rocksalt lead(II) telluride (space group Fm-3m), Ca-on-Pb substitution, 1 of 16 replaced
functional: r²SCAN
lattice constant a: 6.531 Å
mean distance from the doped site to its 6 nearest neighbours: 3.231 Å
change in volume per atom: -0.212 %

LiNi2Si (space group Fm-3m), Sb-on-Si substitution, 1 of 8 replaced
functional: r²SCAN
lattice constant a: 5.546 Å
mean distance from the doped site to its 8 nearest neighbours: 2.529 Å
change in volume per atom: 3.365 %

Cd4HgS2Se3 (space group P1)
functional: r²SCAN
lattice constant a: 4.273 Å
lattice constant b: 6.034 Å
lattice constant c: 11.30 Å

A15 chromium metal, substitutional Ni (14-fold site), 1 of 32 replaced
functional: r²SCAN
lattice constant a: 4.505 Å
mean distance from the doped site to its 14 nearest neighbours: 2.618 Å
change in volume per atom: -0.230 %

Be6NiZn (space group R-3m)
functional: r²SCAN
lattice constant a: 3.677 Å
lattice constant c: 18.17 Å
density: 4.171 g/cm³
mean distance to the nearest neighbour: 2.187 Å
shortest distance between two atoms: 2.158 Å

ZrTiSe4 (space group P2/m), Gd substituting for Ti, 1 in 4
functional: rVV10
lattice constant a: 6.065 Å
lattice constant b: 3.789 Å
lattice constant c: 6.556 Å
mean distance from the doped site to its 6 nearest neighbours: 2.857 Å
change in volume per atom: 3.555 %

Nb8V2Mo (space group C2/m)
functional: r²SCAN
lattice constant a: 15.21 Å
lattice constant b: 4.565 Å
lattice constant c: 5.369 Å
density: 8.383 g/cm³
mean distance to the nearest neighbour: 2.725 Å
β of the conventional cell: 90.20 °

Cl3InK (space group R3), Br-on-Cl substitution (site 2 of 2), x_Br = 16.7%
functional: HSE06
lattice constant a: 7.635 Å
lattice constant c: 19.86 Å
mean distance from the doped site to its nearest neighbour: 2.730 Å
change in volume per atom: 2.538 %

tetragonal Al3CePd
functional: r²SCAN
lattice constant a: 4.272 Å
lattice constant c: 10.68 Å
density: 5.582 g/cm³
mean distance to the nearest neighbour: 2.588 Å
shortest distance between two atoms: 2.421 Å
lab value: a = 4.344, c = 10.591 Å (powder X-ray diffraction)

ordered In0.75Ga0.25Bi (space group P-43m), Sn-on-Ga substitution, 1 of 4 replaced
functional: r²SCAN
lattice constant a: 6.480 Å
mean distance from the doped site to its 10 nearest neighbours: 3.267 Å
change in volume per atom: 1.067 %

Co2Fe3Pt4 (space group C2/m)
functional: r²SCAN
lattice constant a: 8.412 Å
lattice constant b: 3.834 Å
lattice constant c: 7.943 Å
density: 14.57 g/cm³
mean distance to the nearest neighbour: 2.599 Å
β of the conventional cell: 108.5 °

α-germanium monosulfide, Bi-on-Ge substitution, 1 of 16 replaced
functional: r²SCAN+rVV10
lattice constant a: 10.85 Å
lattice constant b: 3.622 Å
lattice constant c: 4.330 Å
mean distance from the doped site to its 3 nearest neighbours: 2.721 Å
change in volume per atom: 0.327 %